FeCoPtNi (I-4m2, #119); MS-B86bl; magnetic moment: 1.5 μB/atom [measured: FeCoPtNi (alloy, Fm-3m): saturation moment per atom 1.452 μB (50 K, isothermal magnetization)]